Computed values

* monoclinic La3SiBi2 (C2/m, monoclinic): DFT-r2SCAN volume 33.6 Å³ per atom
* tetragonal BaZnAlF7 (I4mm, tetragonal): r2SCAN+rVV10 volume 11.9 Å³ per atom
* tetragonal Ni4Al4Si (P-4c2, tetragonal), NM calculation: DFT-r2SCAN volume 13.4 Å³ per atom
* tetragonal Ba3Sc2O5Cl2 (I4/mmm, tetragonal): r2SCAN0 volume 18.0 Å³ per atom
* LaAs (Pm-3m): r2SCAN+rVV10 volume 25.9 Å³ per atom; vs measured: LaAs (Fm-3m): volume 28.72 Å³/atom (diffraction)
* rhombohedral Ca3SiO5 (R-3, rhombohedral): DFT-r2SCAN volume 16.7 Å³ per atom; vs measured: Ca3SiO5 (Cm): volume 13.36 Å³/atom (diffraction)
* Li2Sm (P63/mmc): DFT-r2SCAN volume 24.8 Å³ per atom
* triclinic V3CN (P1, triclinic): DFT-r2SCAN volume 9.9 Å³ per atom
* rhombohedral HBO (R-3c, rhombohedral): DFT-PBE volume 18.4 Å³ per atom
* triclinic LiPO3 (P-1, triclinic): DFT-HSE06 volume 11.3 Å³ per atom; vs measured: LiPO3 (P21/c): volume 11.91 Å³/atom (diffraction)
* tetragonal KCuH2 (I4/mcm, tetragonal): DFT-PBE volume 16.6 Å³ per atom
* CsCl-type KCl: r2SCAN+rVV10 volume 26.0 Å³ per atom; vs measured: KCl (Fm-3m): volume 31.08 Å³/atom (298 K, diffraction)
* MgBeC (P63/mmc): r2SCAN+rVV10 volume 9.5 Å³ per atom
* Ti(TeO3)2 (P3): r2SCAN+rVV10 volume 13.7 Å³ per atom
* rhombohedral CsTeF7 (R3, rhombohedral): DFT-r2SCAN volume 17.0 Å³ per atom
* rhombohedral TlEuCl3 (R-3c, rhombohedral): r2SCAN+rVV10 volume 31.5 Å³ per atom
* hexagonal La2Y3Sb3As (P63/mcm, hexagonal): DFT-r2SCAN volume 28.6 Å³ per atom
* Y2CSe (R-3m): r2SCAN+rVV10 volume 20.0 Å³ per atom
* orthorhombic ordered NaI0.75Br0.25 (Cmcm, orthorhombic): DFT-PBE volume 34.5 Å³ per atom
* tetragonal YNb2Si2 (P4/mbm, tetragonal): DFT-r2SCAN volume 18.3 Å³ per atom
* BaAl2 (P63/mmc): DFT-r2SCAN volume 26.2 Å³ per atom
* monoclinic ZnNi3O4 (C2/m, monoclinic): DFT-PBE volume 9.5 Å³ per atom
* inverse trirutile Cr2WO6 (P42/mnm): r2SCAN+U volume 10.4 Å³ per atom; vs measured: volume 10.28 Å³/atom (diffraction)
* Au3In8Pb (Pm-3m): DFT-r2SCAN volume 25.7 Å³ per atom